How well do first-principles methods describe LiLaGe2 (Pnma)?

Volume
- calculated, MACE-MPA-0 (machine-learned potential): 21.83 Å³/atom
- calculated, GGA-PBE: 21.78 Å³/atom
- calculated, r²SCAN: 21.64 Å³/atom
- calculated, GGA-PBEsol: 20.87 Å³/atom
- calculated, r2SCAN+rVV10: 21.36 Å³/atom
- measured: 21.35 Å³/atom (200 K, diffraction)